[HSE] Sr(BrO₃)₂ (P2₁): theoretical least direct gap = 5.32 eV
[r²SCAN] YNiZnSi2 (I-4m2): phonon-limited resistivity at 300 K along the best direction in r2SCAN = 11.47 μΩ cm, ratio of the highest to the lowest resistivity by direction in r2SCAN = 1.25, phonon-limited resistivity at 77 K by Ziman's formula in r2SCAN = 1.63 μΩ cm, rise of the phonon-limited resistivity with temperature at 300 K in r2SCAN = 0.383 % per K, Drude lifetime of the electrons at 300 K in r2SCAN = 21.9 fs, plasma energy in r2SCAN = 4.26 eV
[HSE] RuO₂ (P4₂/mnm): volume = 10.4 Å³ per atom [expt.: volume = 10.46 Å³/atom (diffraction)]
[HSE] AgCu₃Pd₂O₆ (Pmna): theoretical band gap = 1.33 eV
[r²SCAN] Ba₃Zn₇O₁₀ (Cmc2₁): energy of formation = -1.98 eV per atom
[r2SCAN, of the electrons alone, at long wavelengths] Bi2As2O5S (P-1): birefringence = 0.192, refractive index = 2.423
[r²SCAN] SrMg₂TeO₆ (C2/m): density = 4.25 g/cm³, energy above competing phases = 62 meV/atom, cohesive energy = 4.83 eV/atom
[HSE] chalcopyrite LiInTe₂ (I-42d): theoretical band gap = 2.32 eV [expt.: band gap = 1.5 eV (tetragonal, direct)]
[r²SCAN] Sc3MgN (Pm-3m): energy of formation = -0.89 eV per atom
[r²SCAN] MgAl₂SiN₄ (P2₁): theoretical least direct gap = 4.59 eV
[r²SCAN] SrCaNb2O6 (Pmn21): density = 5.36 g/cm³, energy above competing phases = 57 meV/atom, cohesive energy = 6.44 eV/atom, states at Fermi level = 0.31 per eV per atom
[r2SCAN+rVV10] NO₂F (Fdd2): density = 2.02 g/cm³, energy above competing phases = -132 meV/atom, cohesive energy = 3.37 eV/atom [expt.: NO2F (solid): density = 1.92 g/cm³]
[r2SCAN+rVV10] Pd2SiSe4 (I41/amd): volume = 20.9 Å³ per atom
[GGA-PBEsol] BaPtSi₂P (I4mm): bulk modulus = 97 GPa
[r²SCAN] Y2CoIrH12 (R-3m): density = 5.83 g/cm³, energy above competing phases = 3 meV/atom, cohesive energy = 3.47 eV/atom
[r²SCAN] In₂N (P-3m1): energy of formation = 0.12 eV per atom